Calculated properties

## CsGd2F7 (Cmmm)
r2SCAN meta-GGA results
volume per atom: 19 Å³/atom

## trigonal RbLiNbCl6 (P-31c)
r2SCAN+rVV10 results
number of electrons in occupied 4p states per Rb atom: 6.0
mean energy of the filled rubidium 4p states measured from the valence band edge: -10.82 eV
number of electrons in occupied 4d states per Nb atom: 3.5
number of electrons in occupied 3p states per Cl atom: 5.5
mean energy of the filled chlorine 3p states measured from the valence band edge: -3.81 eV

## ZrAt2Br (Cmcm)
r2SCAN+rVV10 results
N_4d(E_F) of Zr in states/(eV·Zr atom): 0.77
N_6p(E_F) of At in states/(eV·At atom): 0.073
N_4p(E_F) of Br in states/(eV·Br atom): 0.043

## tetragonal La5Ag4Zn (P4/mmm)
r2SCAN meta-GGA results
Bader volume averaged over La sites: 25.1 Å³
Bader volume averaged over Ag sites: 30.6 Å³
Bader volume averaged over Zn sites: 27.1 Å³

## monoclinic potassium yttrium double tungstate (C2/c)
r2SCAN shifted to the HSE06 gap results
refractive index in the long-wavelength limit: 2.05
ε_∞: 4.20
n(589 nm): 2.10
long-wavelength Δn: 0.046
optical anisotropy Δn (589 nm): 0.049
Abbe number (ν_d): 31
lab value: refractive index = 1.975 (at 1060 nm, least principal value, Sellmeier fit to minimum-deviation measurements)

## monoclinic NaErO2 (C2/c)
r2SCAN meta-GGA results
remark: 4f levels left out
band-gap shift per unit pressure: 82.6 meV/GPa
calculated hydrostatic deformation potential of the gap (dE_g/dlnV): -8.53 eV
calculated dE_g^dir/d ln V: -8.53 eV
hydrostatic bulk modulus: 103 GPa

## rhombohedral CsLiTl2Br8 (R32)
r2SCAN+rVV10 results
minimum Tl–Br interatomic distance: 2.60 angstrom
minimum Li–Br interatomic distance: 2.84 angstrom
minimum Cs–Br interatomic distance: 3.90 angstrom

## monoclinic Pt3Ge (C2/m)
r2SCAN meta-GGA results
absorption cross section per unit volume of a small sphere in water from 400 to 700 nm: 10 μm²/μm³
absorption cross section per unit volume of a small sphere in water from 700 to 1350 nm: 3.0 μm²/μm³

## C14H26MnO20S2 (P-1)
r2SCAN+U+rVV10 shifted to the HSE06 gap results
refractive index in the long-wavelength limit: 1.66
ε_∞: 2.75
n(589 nm): 1.69
long-wavelength Δn: 0.251
optical anisotropy Δn (589 nm): 0.284
Abbe number (ν_d): 28

## Ca2CrO4(IO3)2·H2O (P21/c)
r2SCAN meta-GGA results
formation enthalpy: -1.6 eV atom⁻¹

## LiFeCr4O8 (F-43m)
r2SCAN+U results
number of electrons in occupied 3d states per Fe atom: 5.7
mean energy of the filled iron 3d states measured from the valence band edge: -6.49 eV
number of electrons in occupied 3d states per Cr atom: 4.1
mean energy of the filled chromium 3d states measured from the valence band edge: -2.36 eV
number of electrons in occupied 2p states per O atom: 5.1
mean energy of the filled oxygen 2p states measured from the valence band edge: -3.83 eV

## HfZrNiSi2 (C2/m)
r2SCAN meta-GGA results
color coordinate L*: 75
a* value: 1
yellowness (b*): 5
chroma (C*_ab): 5

## Y7Pd2Zn (P4/mbm)
r2SCAN meta-GGA results
formation enthalpy: -0.5 eV atom⁻¹

## monoclinic BaHI2 (C2/m)
r2SCAN+rVV10 results
mean net atomic charge of Ba from Bader analysis: 1.51 e
mean net atomic charge of H from Bader analysis: -0.02 e
mean net atomic charge of I from Bader analysis: -0.75 e

## monoclinic C9H19ClN2O2S2Si (Pc)
r2SCAN+rVV10 results
electron effective mass for density of states calculations: 15 m_0
effective DOS N_c (T = 300 K): 1.5e+21 cm^-3
energy separation between the two lowest conduction bands: 0.00 eV
effective mass of holes: 5.1 m_0
m_h* (DOS): 6.7 m_0
VB effective density of states at 300 K: 4.4e+20 cm^-3

## orthorhombic Ce2PtGa (Amm2)
r2SCAN meta-GGA results
Fermi-level density of states: 1.14 per eV per atom